DFT (LDA) predicts that MgCN<sub>2</sub> (space group R-3m, No. 166) (at 16 gigapascals) has a computed direct band gap of 4.757 eV.
evGW0@PBEsol predicts that GeBi<sub>4</sub>Te<sub>7</sub> (space group P-3m1, No. 164) has a computed direct band gap of 0.769 eV. As measured, GeBi4Te7 (P-3m1) has a band gap of 0.17 eV (layered, alternating Bi2Te3 quintuple and GeBi2Te4 septuple layers, PbBi4Te7 type, single crystal, 23 K, ARPES).
DFT-HSE06 predicts that ordered Mg<sub>0.5</sub>Zn<sub>0.5</sub>Te (space group P-4m2, No. 115) (-0.75% (001) biaxial strain) has a computed direct band gap of 2.623 eV.
PBEsol+D3(BJ) predicts that GaAl<sub>5</sub>As<sub>6</sub> (space group Pmm2, No. 25) has a computed direct band gap of 1.402 eV.
DFT-HSE06 gives MgCdZn<sub>4</sub>Se<sub>2</sub>Te<sub>4</sub> (space group C222, No. 21) (shear strain of +2.4% between the [100] and [010] directions) a computed direct band gap of 2.041 eV.
DD-RSH-CAM predicts that RbKAuP (space group P2<sub>1</sub>/m, No. 11) has a computed direct band gap of 2.026 eV.
DFT-HSE06 gives BeCu<sub>2</sub>SnTe<sub>4</sub> (space group I-4, No. 82) (uniaxial strain ∥ [100]: -0.8%) a computed direct band gap of 1.079 eV, a strain energy E<sub>s</sub> of 0.266 meV per atom and a uniaxial normal stress (compression negative) of -0.391 GPa.
B1WC predicts that BaAs<sub>2</sub>B<sub>2</sub>O<sub>7</sub> (space group R32, No. 155) (at the lattice parameters of BaSb<sub>2</sub>B<sub>2</sub>O<sub>7</sub>) has a computed direct band gap of 5.457 eV.
HSE06+D3 predicts that AsOCl (space group P4/nmm) (on the lattice of SbOCl) has a computed direct band gap of 2.607 eV.
rSCAN predicts that CdZnSSe (space group Pmm2, No. 25) ((001) plane strained biaxially by +2.4%, remaining dimensions unchanged) has a computed direct band gap of 1.306 eV. Measurements on Cd0.5Zn0.5S0.5Se0.5 (wurtzite, P63mc) find a band gap of 2.43 eV (film, 300 K, optical transmission).
revM06 predicts that gamma-InSe (space group R3m) has a computed direct band gap of 2.470 eV. As measured, InSe (R3m) has a smallest direct gap of 1.35 eV (rhombohedral).
DFT (LDA) predicts that ZnIn<sub>2</sub>SnN<sub>4</sub> (space group I-4, No. 82) (remark: doubtful: the gap is so narrow that the bands may be crossed or inverted) has a computed direct band gap of 0.023 eV.
DFT-HSE06 predicts that CdHg4Zn3Te8 (space group R3m) has a computed direct band gap of 0.638 eV and a hole effective mass m<sub>h</sub>* harmonically averaged over directions of 0.133 m0.
DD-RSH-CAM predicts that Mg<sub>3</sub>SSe<sub>2</sub> (space group Immm, No. 71) (+2% (001) biaxial strain) has a computed direct band gap of 3.257 eV.
DFT-HSE06 gives GeS<sub>2</sub> (space group I-42d, No. 122) ((110) plane strained biaxially by +2.4%, remaining dimensions unchanged) a computed direct band gap of 3.802 eV, a strain energy E<sub>s</sub> of 5.032 meV per atom and a direction-averaged in-plane stress σ<sub>ip</sub> (positive for tension) of 1.301 GPa.
GW (G0W0@HSE06) predicts that 4H-SiC (at 10 gigapascals) has a computed direct band gap of 4.731 eV. Experiment gives SiC (3C, F-43m) at ambient pressure a smallest direct gap of 6.0 eV (298 K).
TASK gives Mg<sub>2</sub>AgInS<sub>4</sub> (space group I-42m, No. 121) a computed direct band gap of 3.193 eV.
DFT-r2SCAN gives MgCd<sub>3</sub>S<sub>3</sub>Se (space group P3m1, No. 156) a computed direct band gap of 1.538 eV.
DFT (LDA) gives CsCu<sub>2</sub>BiCl<sub>6</sub> (space group R-3, No. 148) a computed direct band gap of 1.974 eV.
HSE06+D3(BJ) gives Hf<sub>3</sub>Zr<sub>2</sub>S<sub>6</sub>Se<sub>4</sub> (space group P3m1, No. 156) (at 2 gigapascals) a computed direct band gap of 1.355 eV.
r2SCAN+D3(BJ) gives Al<sub>6</sub>P<sub>2</sub>AsSb<sub>3</sub> (space group P3m1, No. 156) (-3% (11-20) biaxial strain) a computed direct band gap of 0.352 eV.
DFT-PBEsol predicts that Sn<sub>2</sub>Ge<sub>2</sub>S<sub>3</sub>Se (space group Cm, No. 8) ((001) plane strained biaxially by +2%, remaining dimensions unchanged) has a computed direct band gap of 0.284 eV.
GW (G0W0@r2SCAN) predicts that ScAsO4 (space group Cmmm) has a computed direct band gap of 3.042 eV.
DFT-HSE06 predicts that CuAl<sub>3</sub>As<sub>2</sub>Se<sub>2</sub> (space group P-4m2, No. 115) (at the lattice parameters of CuAl<sub>3</sub>As<sub>2</sub>Te<sub>2</sub>) has a computed direct band gap of 1.488 eV.
DFT-r2SCAN gives AuCu<sub>2</sub>PSe<sub>4</sub> (space group I-42m, No. 121) (at the lattice parameters of AgCu<sub>2</sub>PSe<sub>4</sub>) (remark: doubtful: the gap is so narrow that the bands may be crossed or inverted) a computed direct band gap of 0.037 eV.
DFT-HSE06 predicts that pyrochlore Lu<sub>2</sub>Ti<sub>2</sub>O<sub>7</sub> (at 4.5 gigapascals) has a computed direct band gap of 4.371 eV.
B3LYP gives Sr<sub>6</sub>SnPbNF (space group F-43m, No. 216) a computed direct band gap of 0.806 eV.
HSE06+D3(BJ) predicts that H<sub>2</sub>InCl<sub>5</sub> (space group P1, No. 1) (at the lattice parameters of H<sub>2</sub>GaCl<sub>5</sub>) has a computed direct band gap of 4.941 eV.
DD-r2SCANH gives ordered Mg<sub>0.75</sub>Cd<sub>0.25</sub>O (space group Pmmm, No. 47) a computed direct band gap of 5.625 eV.
DFT-HSE06 gives ordered Mg<sub>0.6</sub>Zn<sub>0.4</sub>O (space group I4/mmm, No. 139) (shear strain of +5.4% between the [001] and [100] directions) a computed direct band gap of 4.704 eV.
DFT-r2SCAN predicts that ordered Cd<sub>0.8</sub>Mg<sub>0.2</sub>Se (space group I-4m2, No. 119) has a computed direct band gap of 1.379 eV.
HLE17 predicts that K4H3F (space group I4/mmm) (at 1.5 GPa) has a computed direct band gap of 5.389 eV.